DFT results

Task: estimate the SOGGA result for Mg4Cu2S5O in C2/m (remark: doubtful: it includes the strain energy of another functional's geometry).
Answer: ΔHf -0.93 eV per atom

Q: What does GGA-PBEsol give for Ba2TlNbO6 in Fm-3m?
A: The energy relative to the I4/m phase is 5.71 meV per atom.

Q: What does PET-OMAD-S (machine-learned potential) give for HfPt2 in I4/mmm, No. 139?
A: The volume is 16.8 Å3/atom.

Q: What does TPSSh give for BaSr3SeTe3 in Amm2, No. 38 ((010) biaxial strain, ε = +2%)?
A: The calculated energy band gap is 2.40 eV.

Q: What does r2SCAN+rVV10 give for Zr5Se8Te2 in P3m1, No. 156 ((0001) biaxial strain, ε = -2%)?
A: The volume is 25.9 Å3/atom.

Q: What does MACE-MPA-0 (machine-learned potential) give for Pt2Co2GeSi3 in Pm, No. 6?
A: The Voigt–Reuss–Hill shear modulus is 79.81 GPa, the polycrystalline Young's modulus (Hill) is 208.2 GPa, the Poisson's ratio (Hill) is 0.304, the polycrystalline P-wave velocity is 5.329 km s⁻¹, the transverse acoustic velocity vT in polycrystalline form is 2.828 km s⁻¹ and the ΘD (elastic) is 392.0 K.

Task: estimate the GGA-PBEsol result for ZrTaW2C4 in C2/m, No. 12.
Answer: density of states within about 0.2 eV of the Fermi energy 0.243 states/eV per atom

Task: estimate the r²SCAN result for MgCd4Zn2Te7 in Imm2, No. 44 (uniaxial strain ∥ [100]: +1%).
Answer: lattice parameter along the a axis 4.569 Å, b-axis length 4.526 Å, unit-cell edge length c 44.90 Å, calculated density 5.359 g/cm³, mean nearest-neighbour distance 2.761 Å and minimum distance from Zn to its nearest neighbors 2.684 Å

Q: What does LDA give for F in Pbca (remark: doubtful)?
A: The harmonic average of the effective mass of holes over crystal directions is 5.240 m0.

Q: What does r²SCAN give for Mo2Ag2NiAl3 in P4mm, No. 99?
A: The B0 is 152 GPa.

Task: estimate the HISS result for Sb2CrO2S3 in I4/mmm (spins ferromagnetic).
Answer: net magnetic moment μ 0.27 μ_B/atom

Task: estimate the PET-OMat-S (machine-learned potential) result for Y2Pt4InGa in P-3m1.
Answer: ΔHf -1.00 eV per atom

In the lab, unstrained BeSiN2 (Pna21) shows a volume of 8.36 Å³/atom (diffraction).
Q: What does PET-MAD-S 1.6 (machine-learned potential) give for orthorhombic BeSiN2 in Pna2_1, No. 33 ((010) biaxial strain, ε = -1.5%)?
A: The volume is 8.1 Å3/atom.

Q: What does r²SCAN give for CaNiCl6 in R-3, No. 148?
A: The ΔHf is -1.27 eV per atom.

Q: What does HSE06 give for YNi3B2 in P6/mmm, No. 191 (lattice parameters set to YRh3B2 values)?
A: The net magnetic moment μ is 0.03 μ_B/atom.

Task: estimate the SevenNet-l3i5 (machine-learned potential) result for Zr3Fe2Rh in P4/mmm, No. 123.
Answer: B0 160 GPa

Task: estimate the r2SCAN+rVV10 result for PtIr2Ge4 in R-3m, No. 166.
Answer: volume 16.7 Å3/atom

Task: estimate the r2SCAN+rVV10 result for TiMoReS6 in P3m1, No. 156.
Answer: lattice parameter along the a axis 3.248 Å, unit-cell edge length c 17.90 Å, calculated density 5.304 g/cm³, mean nearest-neighbour distance 2.405 Å, minimum distance from Ti to its nearest neighbors 2.402 Å and distance from Ti to its farthest first-shell neighbor 2.418 Å

Task: estimate the OFR2 result for HfMnRhCo in F-43m, No. 216.
Answer: net magnetic moment μ 1.26 μ_B/atom

Q: What does r2SCAN+D3(BJ) give for C5H10N2O6 in P21 (at 4 GPa)?
A: The distance from O to its farthest first-shell neighbor is 1.267 Å and the relative volume change is -13.82 %.

Task: estimate the BEEF-vdW result for CsCl-type LaIn in Pm-3m.
Answer: density of states within about 0.2 eV of the Fermi energy 0.626 states/eV per atom, mean carrier speed at the Fermi energy 3.524 10⁵ m/s, Voigt–Reuss–Hill shear modulus 21.42 GPa, polycrystalline Young's modulus (Hill) 55.72 GPa, elastic stiffness constant C11 58.26 GPa and elastic stiffness constant C12 40.66 GPa

Q: What does r2SCAN-L give for SrZrN2 in I-42d, No. 122 (pressure: 3 GPa)?
A: The harmonic average of the effective mass of holes over crystal directions is 1.109 m0.

Q: What does GGA-PBEsol give for Cs2Na2HfTe4 in C222?
A: The harmonic average of the effective mass of holes over crystal directions is 0.844 m0.

Task: estimate the PET-MAD-S 1.6 (machine-learned potential) result for Pb5SnS6 in P2/m, No. 10.
Answer: volume 26.5 Å3/atom

Q: What does rigid-ion Morse (force field) give for Zn4SnSiO8 in P3m1, No. 156?
A: The volume is 11.4 Å3/atom.

Q: What does PET-MAD-S 1.6 (machine-learned potential) give for Ti3TaMg2C2 in P3m1?
A: The elastic stiffness constant C44 is 51.89 GPa, the Poisson's ratio (Hill) is 0.239, the polycrystalline P-wave velocity is 6.156 km s⁻¹, the transverse acoustic velocity vT in polycrystalline form is 3.606 km s⁻¹ and the ΘD (elastic) is 480.9 K.

Q: What does r²SCAN give for SrNbSb2 in R-3m?
A: The density of states within about 0.2 eV of the Fermi energy is 0.671 states/eV per atom and the mean carrier speed at the Fermi energy is 3.162 10⁵ m/s.

Task: estimate the sX-LDA result for Cs2SiF6 in Fm-3m, No. 225 ((111) biaxial strain, ε = +1%).
Answer: calculated Eg (direct) 9.248 eV

Task: estimate the MACE-MPA-0 (machine-learned potential) result for Na2AlCoO4 in P2/m, No. 10.
Answer: Voigt–Reuss–Hill shear modulus 68.74 GPa, polycrystalline Young's modulus (Hill) 164.8 GPa, highest Gamma-point phonon wavenumber of the calculated cell 525.4 cm⁻¹, Poisson's ratio (Hill) 0.199, polycrystalline P-wave velocity 6.684 km s⁻¹ and transverse acoustic velocity vT in polycrystalline form 4.099 km s⁻¹

Q: What does HSEsol give for TiNbSi2As2 in P4mm, No. 99?
A: The elastic stiffness constant C33 is 353.9 GPa, the elastic stiffness constant C44 is 99.36 GPa, the Poisson's ratio (Hill) is 0.211, the polycrystalline P-wave velocity is 7.191 km s⁻¹, the transverse acoustic velocity vT in polycrystalline form is 4.354 km s⁻¹ and the ΘD (elastic) is 576.4 K.

Q: What does HSEsol give for AlGaNAs in Pmm2 (Pmm2 order with 44% unlike pairs)?
A: The density of states within about 0.4 eV of the Fermi energy is 0.065 states/eV per atom.

Task: estimate the optB88-vdW result for La2Cu2Cd in Immm, No. 71.
Answer: density of states within about 0.2 eV of the Fermi energy 0.888 states/eV per atom